According to DFT-LDA, Ga5AlN6 (R3) (-2.4% biaxial strain in the (0001) plane, other dimensions held) has a hole mass (harmonic mean over directions) of 0.538 m_e.
At the r²SCAN level, thortveitite-type Mn2O7P2 (+1% biaxial strain in the (100) plane, other dimensions held) shows a largest spin moment on one atom of 4.576 μB.
At the GGA-PBEsol level, InScN2 (R3m) shows a density of 5.256 g/cm³, a mean distance to the nearest neighbour of 2.105 Å, a lattice constant a of 3.489 Å, a lattice constant c of 16.88 Å and a mean distance from the Sc site to its 4 nearest neighbours of 2.099 Å.
At the DFT-LDA level, CNZr2 (P4/mmm) (+3% biaxial strain in the (100) plane) shows a lowest optical phonon at the zone centre (negative if imaginary) of 200.9 cm⁻¹.
At the GGA-PBEsol level, PdNiPb (P4/nmm) shows a density of 12.21 g/cm³, a mean distance to the nearest neighbour of 2.671 Å, a lattice constant a of 3.978 Å, a lattice constant c of 6.402 Å and a mean distance from the Pb site to its 9 nearest neighbours of 2.776 Å.
According to GGA-PBEsol, Na4SeSO8 (F222) (-3.6% uniaxial strain along [100]) has a mean electron effective mass of 0.66 electron masses.
According to r²SCAN, Na2CO3 (C2/m) (+3% biaxial strain in the (001) plane) has a lattice constant a of 9.076 Å, a lattice constant b of 5.434 Å, a lattice constant c of 5.810 Å, a density of 2.526 g/cm³, a mean distance to the nearest neighbour of 1.667 Å and a shortest distance from O to its first shell of neighbours of 1.289 Å. When Na2CO3 (C2/m) is measured, a = 8.92, b = 5.245, c = 6.05 Å (single crystal, 295 K, single-crystal X-ray diffraction, on the paper's own axes). When unstrained Na2CO3 (C2/m) is measured, the density is 2.5 g/cm³ (298 K).
According to GGA-PBE, MgS6Zn5 (Cm) has a mean electron effective mass of 0.19 electron masses.
At the GGA-PBEsol level, NbSi8W3 (Cmmm) (+2% uniaxial strain along [010], other dimensions held) shows a density of states within about 0.4 eV of the Fermi level of 0.245 states/eV per atom, an energy relative to the unstrained cell of 8.019 meV/atom and a uniaxial stress, positive in tension of 9.388 GPa.
At the GGA-PBEsol level, NbO5Ta (Pmm2) shows a lattice constant a of 3.832 Å, a lattice constant b of 12.96 Å, a lattice constant c of 3.902 Å, a density of 6.066 g/cm³ and a mean distance to the nearest neighbour of 1.887 Å.
At the PBE+D3(BJ) level, ordered In0.5Ga0.5S (P-6m2) (on the lattice of InGaSe2) shows a lowest optical phonon at the zone centre (negative if imaginary) of 13.84 cm⁻¹.
According to PET-MAD-S 1.6 (machine-learned potential), cubic CsPbF3 (Pm-3m) (-1.5% uniaxial strain along [001]) has an energy relative to the unstrained cell of 1.508 meV/atom and a uniaxial stress, positive in tension of -1.474 GPa.
According to GGA-PBEsol, BrClN2Th2 (P21/m) (+3% biaxial strain in the (001) plane) has a mean electron effective mass of 0.71 electron masses.
According to LAK, BaO6PbZr2 (Pmm2) (-0.8% uniaxial strain along [001]) has a mean electron effective mass of 0.72 electron masses.
At the SCAN level, B1 SSc shows a density of states within about 0.2 eV of the Fermi level of 0.513 states/eV per atom and a mean Fermi velocity of 7.542 10⁵ m/s.
According to GGA-PBE, InLi2Mg (Fm-3m) has a formation energy of -0.2 eV per atom.
According to GGA-PBEsol, O6PbSr2Zr (Fm-3m) has a formation energy of -2.5 eV per atom.
According to r²SCAN, PbS3SeSn3 (Immm) has a volume of 26 Å³ per atom.
At the SevenNet-l3i5 (machine-learned potential) level, Ag2AlCo2Sb (P3m1) shows a bulk modulus of 90 GPa.
At the r²SCAN level, O4TaV (Cmmm) (+1.6% biaxial strain in the (001) plane) shows a density of states at the Fermi level of 0.293 states/eV per atom, a spin polarisation near the Fermi level of 100 % and a largest spin moment on one atom of 1.842 μB.
At the PET-OMat-S (machine-learned potential) level, Ag2LiPS4 (I-42m) shows a volume of 22 Å³ per atom.
According to DFT-LDA, CdS (P63/mmc) (remark: without LO-TO splitting) has a highest zone-center phonon frequency of 264 cm⁻¹. As measured, CdS (F-43m) has a highest zone-centre phonon of 246 cm⁻¹ (film, 4.1 nm, 100 K, in situ resonant Raman).
At the MACE-MPA-0 (machine-learned potential) level, HNi (Fm-3m) shows a shear modulus (Hill average) of 59.33 GPa, a Young's modulus (Hill average) of 161.3 GPa, an elastic constant C11 of 245.7 GPa, an elastic constant C12 of 163.5 GPa, an elastic constant C44 of 75.90 GPa and a Poisson's ratio (Hill average) of 0.359.
At the GGA-PBE level, Cd3Mg2STe4 (Cm) shows a lattice constant a of 15.06 Å, a lattice constant b of 4.539 Å, a lattice constant c of 11.13 Å, a density of 4.675 g/cm³, a mean distance to the nearest neighbour of 2.718 Å and a β of the conventional cell of 119.9 °.
According to PET-OMat-S (machine-learned potential), CoMnSeTe (P3m1) (+0.5% uniaxial strain along [0001]) has a volume of 18 Å³ per atom.
At the GGA-PBE level, Heusler InMnNi2 (-2.4% biaxial strain in the (001) plane, other dimensions held) shows a mean distance to the nearest neighbour of 2.578 Å, a shortest distance from In to its first shell of neighbours of 2.578 Å and a longest distance from In to its first shell of neighbours of 2.578 Å.
According to DFT-LDA, BiO2Pb (P63/mmc) has a calculated band gap of 0.0 eV.
According to PBE+rVV10L, MoSe2Te2W (P3m1) (-1.5% biaxial strain in the (0001) plane) (remark: doubtful: the k-points may have missed a band edge, or a crossing of bands) has a mean electron effective mass of 0.43 electron masses.
At the GGA-PBEsol level, BaS3V (P63/mmc) shows a net magnetic moment of 0.1 μB per atom.
According to GGA-PBE, Al5Cu4Ni (C2/m) has a density of 5.364 g/cm³, a mean distance to the nearest neighbour of 2.456 Å, a lattice constant a of 12.02 Å, a lattice constant b of 4.055 Å, a lattice constant c of 6.816 Å and a β of the conventional cell of 123.5 °.
At the RPBE level, ZrSi3C2Ge2 (P3m1) shows a density of states within about 0.2 eV of the Fermi level of 0.309 states/eV per atom.
According to GLLB-SC, O4PbSn3 (Cm) (at 2 GPa) (remark: doubtful) has a hole mass (harmonic mean over directions) of 1.778 m_e.